Computed values

We ran DFT (r2SCAN) on ScAuSi [P-6m2] (-1% biaxial strain in the (0001) plane) (remark: doubtful: the average over energy may be far from the value at the Fermi level itself, and can even change the other way) and found that its electronic DOS in a window of about ±0.2 eV centered on the Fermi energy is 0.238 states/eV per atom.
When CaNiF5 [C2/c] is calculated with PBE+U, the formation energy is -2.9 eV atom⁻¹.
When WCr3O8 [Pm] is calculated with DFT (PBEsol), the electronic DOS in a window of about ±0.4 eV centered on the Fermi energy is 0.333 states/eV per atom, the degree of spin polarisation around E_F is 76.39 % and the maximum site-projected spin moment is 2.574 Bohr magnetons.
When a two-dimensional crystal of MgCl2 is calculated with DFT (LDA), the CBM depth below vacuum is 1.8 eV.
We ran PET-OMat-S (machine-learned potential) on ordered HgS0.8Se0.2 [Cm] and found that its formation energy is -0.1 eV atom⁻¹.
When ordered Ti0.5Zr0.5O2 [R-3m] (under 10 GPa) is calculated with DFT (r2SCAN), the relative volume change is -3.522 %.
When Fe4CoNi3 [P4mm] is calculated with revPBE, the magnetization M is 1.7 μB per atom.
We ran DFT (LDA) on K2HfF6 [C2/c] (+2% biaxial strain in the (001) plane) and found that its effective mass of electrons is 2.89 mₑ.
When HfZrSiO6 [P3m1] is calculated with DFT (PBE) (remark: doubtful), the directionally averaged hole effective mass (harmonic mean) is 1.352 mₑ.
When cubic SrSnO3 [Pm-3m] is calculated with DFT (r2SCAN), the average volume per atom is 13 Å^3/atom. In experiments on SrSnO3 (Pnma), the volume is 13.13 Å³/atom (diffraction).
We ran DFT (PBEsol) on cubic SrVO3 [Pm-3m] (spins alternating (001) planes) and found that its unit-cell parameter a is 3.812 Å, its calculated density is 5.593 g/cm³ and its average nearest-neighbor distance is 2.063 Å. As measured, SrVO3 (Pm-3m) has a = 3.85 Å (polycrystal, 80% dense, 295 K, powder X-ray diffraction).
When tetragonal PbTiO3 [P4mm] (+2.4% biaxial strain in the (100) plane) is calculated with DFT (PBE), the low-frequency dielectric constant is 32. Experiment gives unstrained PbTiO3 (tetragonal perovskite, P4mm) a static permittivity of 200 (298 K).
When Nb3VSe8 [P3m1] is calculated with DFT (LDA) (remark: doubtful: it includes the strain energy of another functional's geometry), the formation energy is -0.9 eV atom⁻¹.
We ran DFT (r2SCAN) on a sheet of AlCl3 (+1% biaxial strain in its plane) and found that its total energy per atom referenced to zero strain is 1.026 meV/atom and its mean in-plane stress (σ_xx + σ_yy)/2 (negative in compression) is 0.582 N/m.
We ran DFT (PBEsol) on Rb2Ni3S4 [Fmmm] (-0.75% uniaxial strain along [010]) (remark: without LO-TO splitting) and found that its highest optical phonon frequency at Γ is 380 cm⁻¹.
When BeZn3O4 [P3m1] is calculated with HSE06@PBE, the calculated band gap E_g is 3.1 eV.
When La5Sn3 [P63/mcm] is calculated with PET-OMAD-S (machine-learned potential) (remark: doubtful: it relaxed to a cell whose proportions differ from the given one's by over 8%), the average volume per atom is 32 Å^3/atom.
When ordered MoS1.5Se0.5 [Pmn21] is calculated with PBE+D3(BJ), the ΔE relative to the Pmm2 configuration is -0.787 meV/atom.
We ran r²SCAN+D3(BJ) on ZrSnS4 [P3m1] and found that its formation energy is -1.2 eV atom⁻¹.
We ran DFT (PBEsol) on GaIn2BP4 [Pm] and found that its calculated band gap E_g is 0.2 eV.
When YNiBi [F-43m] (in the YPtBi lattice) is calculated with DFT (PBE), the calculated band gap E_g is 0.0 eV.
We ran DFT (r2SCAN) on Sr2TiRuO6 [P4/mmm] (ε_biax = +2.4% in the (001) plane) (remark: doubtful) and found that its magnetization M is 0.2 μB per atom.
We ran PET-OMat-S (machine-learned potential) on Pt2Cu3Al5 [P4/mmm] and found that its lowest zone-center optical phonon frequency (negative if imaginary) is 53.33 cm⁻¹.
When In4AlBAs6 [C222] is calculated with PET-OMAD-S (machine-learned potential), the K_0 is 64 GPa.
We ran DFT (PBE) on L12-ordered PtFe3 and found that its average volume per atom is 13 Å^3/atom. In the lab, it shows a volume of 12.97 Å³/atom (diffraction).
We ran MS2 on ordered Ba0.5Ca0.5WS3 [P4/mmm] (remark: doubtful) and found that its electronic DOS in a window of about ±0.2 eV centered on the Fermi energy is 0.314 states/eV per atom.
When Ti4C3N [R-3m] (-2.25% (0001) biaxial strain, out-of-plane dimension fixed) is calculated with WC, the electronic DOS in a window of about ±0.2 eV centered on the Fermi energy is 0.217 states/eV per atom.
We ran MACE-MPA-0 (machine-learned potential) on AgGaOS [R3m] and found that its lowest zone-center optical phonon frequency (negative if imaginary) is -72.74 cm⁻¹.
When PdPtPI [P3m1] is calculated with DFT (PBE), the formation energy is -0.1 eV atom⁻¹.
When ordered In0.5Ga0.5P0.5As0.5 [R3m] (ε_biax = +1% in the (0001) plane) is calculated with DFT (PBE), the unit-cell parameter a is 4.182 Å, the cell length c is 20.18 Å, the calculated density is 4.732 g/cm³, the average nearest-neighbor distance is 2.470 Å, the shortest Ga–neighbor distance in the first coordination shell is 2.384 Å and the longest Ga–neighbour distance in the first coordination sphere is 2.541 Å.
We ran SevenNet-l3i5 (machine-learned potential) on LaPt2B [P6222] and found that its average volume per atom is 18 Å^3/atom. In experiments on LaPt2B (P6222), the volume is 17.38 Å³/atom (diffraction).
We ran PET-OMat-S (machine-learned potential) on Y3Al5N8 [Cm] and found that its G_VRH is 53.39 GPa, its Young's modulus (Voigt–Reuss–Hill average) is 142.4 GPa, its Poisson's ratio (Voigt–Reuss–Hill average) is 0.334, its polycrystalline longitudinal sound velocity is 7.294 km s⁻¹, its S-wave velocity of the polycrystalline material is 3.643 km s⁻¹ and its Debye temperature from elastic wave velocities is 514.2 K.